Nb3Mo5 [P4/mmm] by HSE → ΔH_f -0.14 eV/atom
RuGa2 [P4/mmm] by r²SCAN+SOC → ΔH_f -0.35 eV/atom [measured: RuGa2 (Fddd): formation enthalpy -123 kJ/mol, or -0.4249 eV/atom (powder, high-temperature direct synthesis calorimetry)]
trigonal PbMgZn₂Te₄ [P3m1] by HSE → ΔH_f -0.59 eV/atom
monoclinic InAl₂BN₄ [P2/m] by PET-OMat-S (machine-learned potential) → ΔH_f -0.15 eV/atom
rhombohedral Ba₂LaBiO₆ [R3̄] by GGA-PBEsol → ΔH_f -2.49 eV/atom
Ga13C2 [R-3m] by GGA-PBEsol → ΔH_f 0.21 eV/atom
orthorhombic FeRhPtAu₅ [Pmm2] by DFT-LDA (remark: doubtful: it includes the strain energy of another functional's geometry) → ΔH_f 0.16 eV/atom
trigonal Ni₇PtSn₈ [P3̄m1] by GGA-PBEsol → ΔH_f -0.34 eV/atom
trigonal Ta₂NbSiC₄ [P3m1] by HSE → ΔH_f -0.02 eV/atom
tetragonal TiRhAgAl [I4̄m2] by vdW-DF-cx → ΔH_f -0.35 eV/atom
USn [Pm-3m] by rVV10 → ΔH_f 0.00 eV/atom
UMn2Ge2 [I4/mmm] by GGA-PBEsol → ΔH_f -0.15 eV/atom